First-principles data

## ilmenite NiTiO3 (R-3)
mBJ results
total magnetic moment per atom: 0.40 μ_B/atom
experiment: saturation moment per atom = 0.446 μB (in a saturating field, 1.5 K, pulsed-field magnetisation)

## ordered Ta₀.₅Nb₀.₅C (P6̄m2), point defect P_C, 5.56% P substitution
PBE results
DOS near EF (about ±0.4 eV): 0.420 states/eV per atom

## CuSn₃Zr₅ (P6₃/mcm)
PBE results
mean atomic volume: 21.3 Å³ per atom

## As₃Sn₄ (R3̄m)
r2SCAN results
remark: doubtful
DOS near EF (about ±0.2 eV): 0.318 states/eV per atom

## O₃PdSe (P2₁/m), free-standing 2D crystal, 2-layer slab
optB88-vdW results
E_vac − E_CBM: 4.31 eV

## AlGaNP (I2₁2₁2₁)
PET-OMat-S (machine-learned potential) results
E_form: -0.60 eV/atom

## ordered NaBr₀.₂₅Cl₀.₇₅ (Pm3̄m), point defect Te_Cl, 1 of 12 replaced
PBEsol results
lattice parameter a: 5.747 Å
average bond length at the dopant site (6 nearest neighbors): 3.053 Å
atomic volume change ΔΩ/Ω0: 3.404 %

## D03 TaW₃, (110) slab, 4.5-Å-thick slab
EAM (force field) results
E_surf: 2.40 J/m²

## breithauptite (NiSb) (P6₃/mmc), (112̄0) slab, 5.9-Å-thick slab
PBEsol results
work function Φ: 4.63 eV

## CoAl5, (001) film, about 13 Å thick ({111} on the underlying cubic axes), with In for the outermost Al
PBEsol results
work function Φ: 4.03 eV

## ordered W₀.₅Mo₀.₅C (Imm2), (100) slab, 8.8-Å-thick slab
PBE results
E_surf: 3.55 J/m²

## Li₂S (Immm), point defect P_S, biaxial ε∥ = +3.6% on (110), doping level 1/8
PBE results
lattice parameter a: 3.995 Å
b-axis lattice constant: 4.177 Å
cell parameter along the c axis: 5.907 Å
average bond length at the dopant site (8 nearest neighbors): 2.559 Å
atomic volume change ΔΩ/Ω0: -0.047 %

## alpha-SnO (P4/nmm), N substituting for O, 25% N
LDA results
DOS near EF (about ±0.4 eV): 0.194 states/eV per atom

## W3S4Se2 (Cm)
rev-vdW-DF2 results
calculated bandgap: 0.95 eV

## BiMn₆Sn (P6̄m2), point defect V_Mn (q = 0) (10-fold site), simulation box of 24 atoms
PBE results
mean outward NN displacement Δr around the defect: -0.006 Å
largest displacement magnitude among host-lattice atoms: 0.162 Å

## Al₂CHf₄N (P3̄m1), point defect C_N (q = 0), 32-atom cell, chemical potentials of the pure elements
PET-OMat-S (machine-learned potential) results
formation enthalpy: 1.23 eV